First-principles data

compound; symmetry; case; theory; remark; result; expt.
wolframite-type gallium orthoniobate; -; -; r2SCANh; -; computed bandgap 4.54 eV; -
Ti2CuAl2; I4mm, tetragonal; -; optB88-vdW; -; computed bandgap 0.00 eV; -
NbTiWCo; P4mm, tetragonal; -; PET-OMat-S (machine-learned potential); -; formation energy per atom -0.09 eV atom⁻¹; -
Mg2SeS; Pca21; 2 + 2 superlattice; PET-OMat-S (machine-learned potential); -; mean atomic volume 24.9 A^3/atom; -
TaAu3Zn2; P4/mmm, tetragonal; -; LDA; doubtful: it includes the strain energy of another functional's geometry; formation energy per atom -0.19 eV atom⁻¹; -
MgZnSe2; P-421m; 2 + 2 superlattice; r2SCAN; -; formation energy per atom -1.11 eV atom⁻¹; -
SrNiPdGaSi; P4/nmm, tetragonal; 1/1 SL; HSE06; -; computed bandgap 0.00 eV; -
BaSrNi2S6; P-6m2, hexagonal; 1/1 SL; MACE-MPA-0 (machine-learned potential); -; frequency of the highest optical mode at Γ in the computed cell 321.0 1/cm; -
V4Pt; R-3m; -; r2SCAN; -; mean atomic volume 13.5 A^3/atom; -
CdHgSn2Se2; Pccm, orthorhombic; 1/1 SL; AM05; doubtful; real part of the complex refractive index at 589 nm 4.220; -
paramontroseite VO2; Pnma; -; PBEsol; -; formation energy per atom -2.38 eV atom⁻¹; VO2 (P21/c): formation enthalpy = -172 kcal/mol, or -2.486 eV/atom (298 K)
CaMgTaN3; C2, monoclinic; -; PBEsol; -; computed bandgap 1.36 eV; -
InGaSe3; R3m, rhombohedral; -; TASK; -; conduction-band effective mass 0.17 m_e; -
Mo4AlRuN2; P-6m2, hexagonal; 1/1 SL; PET-MAD-S 1.6 (machine-learned potential); -; "C44 83.79 GPa; Voigt-Reuss-Hill Poisson ratio ν_VRH 0.294; vL (polycrystal) 6.555 km s⁻¹; polycrystalline transverse sound velocity 3.540 km s⁻¹; θD from the mean sound velocity 507.1 K"; -
Zr2TiSnS2Se6; Cm; 2 + 2 superlattice; r2SCAN+D3(BJ); -; formation energy per atom -1.24 eV atom⁻¹; -
Li2Lu2Pd2SiGe; R3m; 2 + 2 superlattice; LDA; doubtful: it includes the strain energy of another functional's geometry; formation energy per atom -0.76 eV atom⁻¹; -
galena (lead monosulfide); Fm-3m, cubic; -; SevenNet-0 (machine-learned potential); -; mean atomic volume 27.1 A^3/atom; volume = 25.98 Å³/atom (200 K, diffraction)
Co2NiCuAl2In2; Pmm2, orthorhombic; 1/1 SL; PBEsol; -; "density 8.053 g/cm3; ⟨dNN⟩ 2.573 Å; unit-cell edge length a 3.018 Å; b-axis length 4.220 Å; cell length c 8.480 Å; Al–neighbour distance averaged over the 8 closest atoms 2.598 Å"; -
LaAuCuSn2; P4/nmm, tetragonal; -; r2SCAN; doubtful; electronic DOS in a window of about ±0.4 eV centered on the Fermi energy 0.338 states/eV per atom; -
Sr4Ag4AsPBi2; P3m1; 1 + 1 superlattice; OFR2; -; mean atomic volume 26.5 A^3/atom; -
nickel digermanide; Pnnm, orthorhombic; -; HSE06; -; mean atomic volume 15.2 A^3/atom; -
gallium monoselenide; -; freestanding sheet, double layer, interlayer rotation 180°, Se–Se eclipsed across the interface; HSE06+D3; -; computed bandgap 2.45 eV; -
InGa2As2Sb; Imm2, orthorhombic; -; r2SCAN; -; formation energy per atom -0.33 eV atom⁻¹; -
CdCoNiIn; F-43m; -; PET-OMat-S (machine-learned potential); not the ground state; formation energy per atom 0.11 eV atom⁻¹; -